Simulation summary

* Rh₃Au (#221): r²SCAN elastic constant C44 113.0 GPa, Poisson's ratio (Hill average) 0.339, longitudinal speed of sound in a polycrystal 4.997 km/s, transverse speed of sound in a polycrystal 2.468 km/s, elastic Debye temperature 336.9 K
* MoN (#194): SevenNet-0 (machine-learned potential) elastic constant C44 115.2 GPa, Poisson's ratio (Hill average) 0.346, longitudinal speed of sound in a polycrystal 7.504 km/s, transverse speed of sound in a polycrystal 3.643 km/s, elastic Debye temperature 561.5 K
* HfCoSi (#166), lattice parameters set to VCoSi values: SevenNet-l3i5 (machine-learned potential) elastic constant C44 65.49 GPa, Poisson's ratio (Hill average) 0.424, longitudinal speed of sound in a polycrystal 5.407 km/s, transverse speed of sound in a polycrystal 1.962 km/s, elastic Debye temperature 278.4 K
* In₃CuO (#127): MACE-MPA-0 (machine-learned potential) (remark: doubtful: it relaxed to a cell whose proportions differ from the given one's by over 8%) elastic constant C44 29.76 GPa, Poisson's ratio (Hill average) 0.301
* Y₂Pt₃PdZn₂ (#156): PET-OMAD-S (machine-learned potential) elastic constant C44 39.91 GPa, Poisson's ratio (Hill average) 0.346, longitudinal speed of sound in a polycrystal 3.982 km/s, transverse speed of sound in a polycrystal 1.934 km/s, elastic Debye temperature 246.2 K
* PbGeTe6 (P4/mmm): MACE-MPA-0 (machine-learned potential) elastic constant C44 7.94 GPa, Poisson's ratio (Hill average) 0.320, longitudinal speed of sound in a polycrystal 3.068 km/s, transverse speed of sound in a polycrystal 1.578 km/s, elastic Debye temperature 165.5 K
* LaRuSbO₆ (#149): CHGNet 0.3.0 (machine-learned potential) elastic constant C44 35.04 GPa, Poisson's ratio (Hill average) 0.381, longitudinal speed of sound in a polycrystal 5.223 km/s, transverse speed of sound in a polycrystal 2.289 km/s, elastic Debye temperature 318.6 K
* Cd₂HgSe₂Te (#156): MACE-MPA-0 (machine-learned potential) elastic constant C44 11.90 GPa, Poisson's ratio (Hill average) 0.341, longitudinal speed of sound in a polycrystal 3.042 km/s, transverse speed of sound in a polycrystal 1.495 km/s, elastic Debye temperature 156.6 K
* ordered Ga₀.₂Al₀.₈P₀.₈As₀.₂ (#82): MACE-MPA-0 (machine-learned potential) elastic constant C44 58.83 GPa, Poisson's ratio (Hill average) 0.297, Vickers hardness (empirical estimate) 6.491 GPa, longitudinal speed of sound in a polycrystal 7.108 km/s, transverse speed of sound in a polycrystal 3.819 km/s, elastic Debye temperature 458.6 K
* Zr2MoGe2 (P4/mbm): PET-OMAD-S (machine-learned potential) elastic constant C44 110.4 GPa, Poisson's ratio (Hill average) 0.242
* AgIn₂BiSe₂ (#119): r²SCAN elastic constant C44 17.76 GPa, Poisson's ratio (Hill average) 0.357, longitudinal speed of sound in a polycrystal 3.184 km/s, transverse speed of sound in a polycrystal 1.502 km/s, elastic Debye temperature 159.4 K
* BaIn₆Si₂ (#123): PET-OMAD-S (machine-learned potential) elastic constant C44 11.60 GPa, Poisson's ratio (Hill average) 0.411, longitudinal speed of sound in a polycrystal 2.891 km/s, transverse speed of sound in a polycrystal 1.122 km/s, elastic Debye temperature 129.0 K
* ordered Ir₃In₀.₅Al₀.₅ (#123): MACE-MPA-0 (machine-learned potential) elastic constant C44 133.7 GPa, Poisson's ratio (Hill average) 0.327, longitudinal speed of sound in a polycrystal 4.766 km/s, transverse speed of sound in a polycrystal 2.417 km/s, elastic Debye temperature 326.2 K
* Co₇MnNi₂ (#156): MACE-MPA-0 (machine-learned potential) elastic constant C44 76.84 GPa, Poisson's ratio (Hill average) 0.293, longitudinal speed of sound in a polycrystal 5.894 km/s, transverse speed of sound in a polycrystal 3.188 km/s, elastic Debye temperature 478.8 K
* NaPuCO₅ (#194): GGA-PBEsol elastic constant C44 11.34 GPa, largest spin moment on one atom 2.360 μB, Poisson's ratio (Hill average) 0.268, longitudinal speed of sound in a polycrystal 3.619 km/s, transverse speed of sound in a polycrystal 2.038 km/s, elastic Debye temperature 289.6 K
* Cd₅HgSSe₅ (#156): Stillinger-Weber (force field) elastic constant C44 27.50 GPa, Poisson's ratio (Hill average) 0.270, longitudinal speed of sound in a polycrystal 3.975 km/s, transverse speed of sound in a polycrystal 2.232 km/s, elastic Debye temperature 245.8 K
* TiPdPb (#216): GGA-PBEsol elastic constant C44 47.91 GPa, Poisson's ratio (Hill average) 0.346, longitudinal speed of sound in a polycrystal 4.212 km/s, transverse speed of sound in a polycrystal 2.043 km/s, elastic Debye temperature 251.3 K
* ordered Ca₂AsBr₀.₅I₀.₅ (#166): PET-MAD-S 1.6 (machine-learned potential) elastic constant C44 20.37 GPa, Poisson's ratio (Hill average) 0.243, longitudinal speed of sound in a polycrystal 4.111 km/s, transverse speed of sound in a polycrystal 2.396 km/s, elastic Debye temperature 255.4 K
* HgZnS2 (P63mc), on the lattice of HgZnSe2: PET-OMat-S (machine-learned potential) elastic constant C44 18.91 GPa, Poisson's ratio (Hill average) 0.203, longitudinal speed of sound in a polycrystal 3.221 km/s, transverse speed of sound in a polycrystal 1.966 km/s, elastic Debye temperature 215.2 K
* PbZn3Te4 (I-42m): GGA-PBEsol elastic constant C44 -2.33 GPa
* Fr2HfCl6 (P-3m1): PET-MAD-S 1.6 (machine-learned potential) elastic constant C44 4.39 GPa, Poisson's ratio (Hill average) 0.284, longitudinal speed of sound in a polycrystal 2.162 km/s, transverse speed of sound in a polycrystal 1.187 km/s, elastic Debye temperature 124.2 K
* HfCdMg₂ (#123): HSE elastic constant C44 54.28 GPa
* ordered Mg₀.₇₅Zn₀.₂₅Se₀.₂₅Te₀.₇₅ (#156): PET-OMat-S (machine-learned potential) elastic constant C44 11.64 GPa, Poisson's ratio (Hill average) 0.333, longitudinal speed of sound in a polycrystal 3.791 km/s, transverse speed of sound in a polycrystal 1.895 km/s, elastic Debye temperature 200.8 K
* CaPt3CuB (P6/mmm): SevenNet-0 (machine-learned potential) elastic constant C44 36.93 GPa, Poisson's ratio (Hill average) 0.378, longitudinal speed of sound in a polycrystal 4.079 km/s, transverse speed of sound in a polycrystal 1.804 km/s, elastic Debye temperature 240.3 K
* TiV₂Cr (#225): GGA-PBEsol elastic constant C44 19.72 GPa, Poisson's ratio (Hill average) 0.417, longitudinal speed of sound in a polycrystal 6.016 km/s, transverse speed of sound in a polycrystal 2.272 km/s, elastic Debye temperature 325.4 K
* Ga₅N₄Sb (#160): PET-MAD-S 1.6 (machine-learned potential) elastic constant C44 12.05 GPa, Poisson's ratio (Hill average) 0.324
* Mg5Zr3 (I4/mmm): MACE-MPA-0 (machine-learned potential) elastic constant C44 63.68 GPa, Poisson's ratio (Hill average) 0.280
* MnAl₂GeO₆ (#146), lattice parameters set to MnAl₂SnO₆ values: r²SCAN elastic constant C44 72.29 GPa, largest spin moment on one atom 4.320 μB, Poisson's ratio (Hill average) 0.271, longitudinal speed of sound in a polycrystal 7.875 km/s, transverse speed of sound in a polycrystal 4.417 km/s, elastic Debye temperature 680.4 K
* FeS (#187), lattice parameters set to TiS values: PET-OMat-S (machine-learned potential) elastic constant C44 30.60 GPa, Poisson's ratio (Hill average) 0.027, longitudinal speed of sound in a polycrystal 4.197 km/s, transverse speed of sound in a polycrystal 2.926 km/s, elastic Debye temperature 384.6 K [experiment: unstrained FeS (tetragonal anti-PbO type, P4/nmm): Debye temperature 257 K (single crystal, calorimetric, relaxation calorimetry)]
* CdGa2 (I4/mmm): GGA-PBEsol elastic constant C44 10.58 GPa, Poisson's ratio (Hill average) 0.425, longitudinal speed of sound in a polycrystal 3.103 km/s, transverse speed of sound in a polycrystal 1.120 km/s, elastic Debye temperature 141.8 K
* KGeBi (P63mc): PET-OMat-S (machine-learned potential) elastic constant C44 7.78 GPa, Poisson's ratio (Hill average) 0.295, longitudinal speed of sound in a polycrystal 2.614 km/s, transverse speed of sound in a polycrystal 1.409 km/s, elastic Debye temperature 142.2 K
* TlUF6 (R-3): SOGGA elastic constant C44 4.46 GPa, largest spin moment on one atom 1.068 μB, Poisson's ratio (Hill average) 0.289, longitudinal speed of sound in a polycrystal 1.960 km/s, transverse speed of sound in a polycrystal 1.068 km/s, elastic Debye temperature 137.3 K